First-principles data

- B₂NP (P4̄m2, No. 115), -1% biaxial strain in the (001) plane: GGA-PBEsol (remark: without LO-TO splitting) highest Γ-point phonon frequency 921 cm⁻¹
- rhombohedral BiFeO₃ (R3c, No. 161): r²SCAN (remark: without LO-TO splitting) highest Γ-point phonon frequency 630 cm⁻¹; vs observed: highest zone-centre phonon 525 cm⁻¹ (rhombohedral R3c, bulk sample, E mode, Raman spectroscopy)
- CaCo₂Si₂ (I4/mmm, No. 139), +2.4% biaxial strain in the (001) plane, other dimensions held: GGA-PBEsol (remark: without LO-TO splitting) highest Γ-point phonon frequency 374 cm⁻¹
- C40 VSi₂: GGA-PBEsol (remark: without LO-TO splitting) highest Γ-point phonon frequency 427 cm⁻¹
- Cs₃AgF₆ (P1̄, No. 2), at 4 GPa: GGA-PBEsol (remark: doubtful: the cells may be in different spin or electronic states, so their differences needn't come from the stated change; without LO-TO splitting) highest Γ-point phonon frequency 582 cm⁻¹
- TiNbCr4 (F-43m): MACE-MPA-0 (machine-learned potential) (remark: without LO-TO splitting) highest Γ-point phonon frequency 313 cm⁻¹
- Sc₃Pt₂In (P4/mmm, No. 123): MACE-MPA-0 (machine-learned potential) (remark: without LO-TO splitting) highest Γ-point phonon frequency 235 cm⁻¹
- HfVInN (P3̄m1, No. 164): MACE-MPA-0 (machine-learned potential) (remark: without LO-TO splitting) highest Γ-point phonon frequency 358 cm⁻¹
- ScSb₂Se₂S₂Br (C2/m, No. 12): rVV10 (remark: without LO-TO splitting) highest Γ-point phonon frequency 275 cm⁻¹
- V₅Mo (P3̄m1, No. 164): optB88-vdW (remark: without LO-TO splitting) highest Γ-point phonon frequency 272 cm⁻¹
- VTe₂ (P6̄m2, No. 187): r²SCAN+rVV10 (remark: without LO-TO splitting) highest Γ-point phonon frequency 301 cm⁻¹
- MgHgZn₂Te₄ (P3m1, No. 156), -3% biaxial strain in the (0001) plane: HSE (remark: without LO-TO splitting) highest Γ-point phonon frequency 287 cm⁻¹
- ZnAl2HfN4 (I-42m): HSE (remark: without LO-TO splitting) highest Γ-point phonon frequency 759 cm⁻¹
- NiAu₃ (P4/mmm, No. 123), -4.5% biaxial strain in the (001) plane: MACE-MPA-0 (machine-learned potential) (remark: without LO-TO splitting) highest Γ-point phonon frequency 191 cm⁻¹
- Pt₄Ag (I4/m, No. 87): r²SCAN (remark: without LO-TO splitting) highest Γ-point phonon frequency 188 cm⁻¹
- Al₅N₂P₂As (Imm2, No. 44): r²SCAN (remark: without LO-TO splitting) highest Γ-point phonon frequency 596 cm⁻¹
- TiHfGaAl (Pmmm, No. 47), on the lattice of TiNbGaAl: GGA-PBEsol (remark: without LO-TO splitting) highest Γ-point phonon frequency 341 cm⁻¹
- AlB2-type NbB₂: r²SCAN (remark: without LO-TO splitting) highest Γ-point phonon frequency 796 cm⁻¹
- Ta₃Nb₅Au₂ (Amm2, No. 38): GGA-PBEsol (remark: without LO-TO splitting) highest Γ-point phonon frequency 222 cm⁻¹
- In₃Al₃Sb₂As₄ (P3m1, No. 156), at 2 GPa: PET-OMAD-S+D3(BJ) (machine-learned potential) (remark: without LO-TO splitting) highest Γ-point phonon frequency 379 cm⁻¹
- Nb₃WSn₂ (Amm2, No. 38): PET-OMat-S (machine-learned potential) (remark: without LO-TO splitting) highest Γ-point phonon frequency 221 cm⁻¹
- WCo₃Al₂ (P4/mmm, No. 123), +1.5% biaxial strain in the (001) plane, other dimensions held: GGA-PBEsol (remark: without LO-TO splitting) highest Γ-point phonon frequency 375 cm⁻¹
- ZnS (R3m, No. 160), +3% biaxial strain in the (0001) plane: Stillinger-Weber (force field) (remark: without LO-TO splitting) highest Γ-point phonon frequency 461 cm⁻¹; vs observed: unstrained ZnS (F-43m): highest zone-centre phonon 277 cm⁻¹ (Raman scattering at room temperature)
- Cs₂PoI₆ (I4/m, No. 87): GGA-PBEsol (remark: without LO-TO splitting) highest Γ-point phonon frequency 140 cm⁻¹
- ScAlO3 (R3c): PET-OMat-S (machine-learned potential) (remark: without LO-TO splitting) highest Γ-point phonon frequency 681 cm⁻¹
- tetragonal BaO₂, -1.5% uniaxial strain along [110]: r²SCAN (remark: without LO-TO splitting) highest Γ-point phonon frequency 909 cm⁻¹; vs observed: unstrained BaO2 (I4/mmm): highest zone-centre phonon 843 cm⁻¹ (powder, Raman)
- NiPdAgIn (Pmmm): r²SCAN (remark: without LO-TO splitting) highest Γ-point phonon frequency 205 cm⁻¹
- MgGaAlSeSTe₂ (P1, No. 1): GGA-PBEsol (remark: without LO-TO splitting) highest Γ-point phonon frequency 399 cm⁻¹
- Hf₂Mo₂CN₂ (Imm2, No. 44): PET-OMat-S (machine-learned potential) (remark: without LO-TO splitting) highest Γ-point phonon frequency 629 cm⁻¹
- Ba₃Sc₂Cu₂O₅S₂ (I4/mmm, No. 139), -1.5% uniaxial strain along [001]: GGA-PBEsol (remark: without LO-TO splitting) highest Γ-point phonon frequency 719 cm⁻¹
- Nb₃IrPt₂ (P4/mmm, No. 123): PET-OMat-S (machine-learned potential) (remark: without LO-TO splitting) highest Γ-point phonon frequency 218 cm⁻¹
- AuSn₂ (R3̄m, No. 166), +0.75% shear strain between [11-20] and [0001]: r²SCAN (remark: without LO-TO splitting) highest Γ-point phonon frequency 106 cm⁻¹